Calculated properties

GGA-PBEsol gives AlMg4Zn (I422, tetragonal) a volume per atom of 20 Å3/atom.
GGA-PBEsol gives Al3NbRh2 (P4/mmm, tetragonal) a DOS within ~0.2 eV of EF of 0.380 states/eV per atom, a shear modulus (VRH average) of 93.08 GPa, a VRH Young's modulus of 239.3 GPa, an elastic constant C11 of 309.9 GPa, an elastic constant C12 of 123.0 GPa and an elastic constant C13 of 140.2 GPa.
HSE gives CrRh (Pmma, orthorhombic) (P = 6 GPa) a volume per atom of 12 Å3/atom.
HSE gives rock salt CTa (Fm-3m, cubic) (biaxially strained by -0.5% in the (110) plane) a frequency of the lowest Γ-point optical mode (negative values denote imaginary frequencies) of 569.5 cm-1.
GGA-PBEsol gives CoAl (R-3m) a Poisson's ratio (Voigt–Reuss–Hill average) of 0.236, a polycrystalline longitudinal elastic wave velocity vl of 7.534 km/s, an aggregate shear-wave velocity VS of 4.427 km/s and an elastic-constant Debye temperature TD of 652.1 K. Measurements on CoAl (Pm-3m) find a Debye temperature of 630 K (calorimetric, adiabatic low-temperature calorimetry).
r²SCAN+D4 predicts that Al4BaGa3 (P4/mmm, tetragonal) has a DOS within ~0.2 eV of EF of 0.205 states/eV per atom.
r²SCAN gives Hf2RhTi (P4/mmm, tetragonal) (in the Hf2MnRh lattice) a calculated bandgap energy of 0.0 eV.
HSE12 predicts that C2HfN2Ti3 (Pmmm, orthorhombic) has a calculated bandgap energy of 0.0 eV.
r²SCAN gives tetragonal SiS2 (I-42d) (+1% uniaxial strain along [100], other dimensions held) a strain energy of 0.331 meV/atom and a longitudinal stress in uniaxial tension (+) or compression (−) of 0.590 GPa.
HSE03 gives CoNi3 (C2/m, monoclinic) (remark: doubtful: the cell isn't fully relaxed) a calculated bandgap energy of 0.0 eV.
GGA-PBEsol predicts that LaNaO4V (P4/nmm, tetragonal) (uniaxial ε_[001] = -2.25%, ε⊥ = 0) (remark: not the ground state) has a largest local magnetic moment (spin contribution) of 0.364 μB.
r²SCAN gives GeK2Mg3P4 (C222, orthorhombic) a static k value of 13.
G0W0+BSE gives CdI4Li2 (C2/m, monoclinic) a binding energy Eb of the lowest-energy direct exciton of 0.700 eV and a refractive index at 589 nm including excitonic effects of 2.131.
HSE predicts that NbSbTa2 (P42/mmc, tetragonal) (remark: doubtful: it includes the strain energy of another functional's geometry) has a formation energy from the elements of -0.3 eV/atom.
HSE predicts that CuF6Ge (P-1, triclinic) (under biaxial strain of -1.5% in the (001) plane, other dimensions fixed) has a calculated bandgap energy of 4.6 eV.
GGA-PBEsol predicts that BN4PSi (R3, rhombohedral) (biaxially strained by +4.5% in the (10-10) plane) (remark: without LO-TO splitting) has a highest phonon wavenumber at q = 0 (without LO–TO splitting) of 1195 cm-1.
MS1 predicts that MoSi2Ti (Pmm2, orthorhombic) has a DOS within ~0.2 eV of EF of 0.403 states/eV per atom and an average Fermi velocity of 5.850 10⁵ m/s.
LDA predicts that C2Hf2NTa (I4mm, tetragonal) has a calculated bandgap energy of 0.0 eV.
HSE predicts that C2FeN2S2 (C2/m, monoclinic) (+1.5% uniaxial strain parallel to [100]) (remark: not the ground state) has a largest local magnetic moment (spin contribution) of 3.481 μB. Measurements on unstrained C2FeN2S2 (C2/m) find an ordered moment of 4.95 μB (for Fe, 10 K, neutron powder diffraction).
r²SCAN predicts that CsO8RbSrTe2 (R3m, rhombohedral) has a frequency of the lowest Γ-point optical mode (negative values denote imaginary frequencies) of -63.49 cm-1, an ε∞ (isotropic average) of 2.874, a static refractive index n(0) averaged over directions of 1.695 and a birefringence (ne − no) of -0.017.
HSE gives AgAl6CuNi4 (C2/m, monoclinic) a formation energy from the elements of -0.5 eV/atom.
r²SCAN gives Cd2S3SeZn2 (P3m1, trigonal) a lattice parameter a of 4.003 Å, a unit cell dimension c of 13.35 Å, a density ρ of 4.757 g/cc and a mean distance to the closest neighbouring atom of 2.420 Å.
r²SCAN+SOC gives BHf2Ru6 (Fm-3m, cubic) a formation energy from the elements of -0.4 eV/atom.
MACE-MPA-0 (machine-learned potential) predicts that Mn4HgSeTe4 (I-4) (remark: not the ground state) has a volume per atom of 32 Å3/atom.
PBEsol+DMFT predicts that FeO6Rb2Ru (R3m, rhombohedral) has a largest screened d-shell local moment in the paramagnetic phase of 1.678 μB and a largest unscreened (instantaneous) d-shell local moment of 2.281 μB.
r²SCAN gives O3ReZn (R-3, rhombohedral) an electron band mass of 1.31 m0.
HSE predicts that Cu2CdSiSe4 (Pmn21) (-1% uniaxial strain along [100]) (remark: without LO-TO splitting) has a highest phonon wavenumber at q = 0 (without LO–TO splitting) of 430 cm-1.
r²SCAN predicts that AsGePZn (R3m, rhombohedral) (P = 4 GPa) has a frequency of the lowest Γ-point optical mode (negative values denote imaginary frequencies) of 66.35 cm-1.
r²SCAN gives La2Zn2AlGa (Cm) a calculated bandgap energy of 0.0 eV.
TASK gives 9R-BaO3Si (biaxially strained by +1.2% in the (11-20) plane) a calculated bandgap energy of 5.4 eV.
r²SCAN predicts that CGe8Si (Imm2, orthorhombic) (under biaxial strain of -3.6% in the (001) plane, other dimensions fixed) has a mean distance to the closest neighbouring atom of 2.275 Å, a smallest first-neighbour distance of carbon of 2.122 Å and a longest C–neighbour distance in the first coordination sphere of 2.122 Å.
r²SCAN predicts that RuCuSn (P4/nmm) has a volume per atom of 15 Å3/atom.